orthorhombic CrW3B4 (Imm2), (010) facet, 7.7 Å film by r2SCAN meta-GGA (remark: doubtful) => net magnetic moment μ 0.13 Bohr magnetons per atom
monoclinic V5Se3S (Cm) by DFT (PBEsol) => ΔEf -0.80 eV per atom
orthorhombic Pd2S3 (Pmmn), nanosheet, 1 layer by MS-B86bl (remark: doubtful: it includes the strain energy of another functional's geometry) => ΔEf -0.26 eV per atom
trigonal MoTiS2Se2 (P3m1), neutral titanium vacancy defect (v_Ti), 24-atom cell, from the pure elements by r2SCAN meta-GGA (remark: doubtful: it includes the strain energy of another functional's geometry) => energy of formation 4.60 eV
monoclinic InCuSrSe3 (P2_1/m), (010) facet, 6.1 Å film by HISS+SOC => calculated VBM–CBM gap 2.07 eV
ZrTiO4 (P4/nbm) by TPSS => calculated VBM–CBM gap 3.20 eV; vs expt.: ZrTiO4 (alloy, Pbcn): band gap = 3.65 eV (diffuse reflectance at room temperature)
Co3Ni (R-3m) by MEAM (force field) => V/N 11.0 Å^3/atom
monoclinic Ti2HfMg3N6 (C2/m), (010) facet, 9.2 Å film by HSEsol => calculated VBM–CBM gap 2.08 eV
orthorhombic Ir2SrBa (Pmc2_1) by LAK (remark: doubtful: it includes the strain energy of another functional's geometry) => energy of mixing ΔE_mix (reference states: BaIr and SrIr, both in space group Pnma) 8.394 meV atom⁻¹
monoclinic Sn2OF5 (C2/m), sulfur-for-oxygen substitution (S_O), 1 in 4 by HSE06 hybrid DFT => calculated widest gap in the density of states around EF 3.400 eV, calculated gap between the highest occupied and lowest unoccupied levels 3.400 eV
tetragonal PtBa3O4 (I4/mmm), lithium-for-platinum substitution (Li_Pt), 1 in 4 by mBEEF (remark: doubtful: it includes the strain energy of another functional's geometry) => substitutional energy -0.29 eV
cubic InCoMn2 (F-43m), neutral manganese vacancy defect (v_Mn) (next to 4 Co and 4 Mn), 32-atom cell, from the pure elements by DFT (PBEsol) (remark: doubtful) => energy of formation 1.93 eV
chalcopyrite zinc germanium diarsenide, indium-for-germanium substitution (In_Ge), 1 in 10 by PET-MAD-S 1.6 (machine-learned potential) => substitutional energy -0.18 eV
Ag8CuSn2 (C2/m) by PET-OMat-S (machine-learned potential) => ΔEf 0.01 eV per atom
hexagonal SnHf4AsN2 (P-6m2), neutral hafnium vacancy defect (v_Hf) (site 2 of 2), 32-atom cell by r2SCAN meta-GGA => mean radial shift ⟨Δr⟩ of the defect's first neighbours (negative if inward) 0.090 angstrom, maximum host-atom displacement 0.094 angstrom
trigonal CrMo2NbN4 (P3m1), vanadium-for-niobium substitution, 1 in 4 by DFT-LDA => DOS near EF (about ±0.4 eV) 0.520 states/eV per atom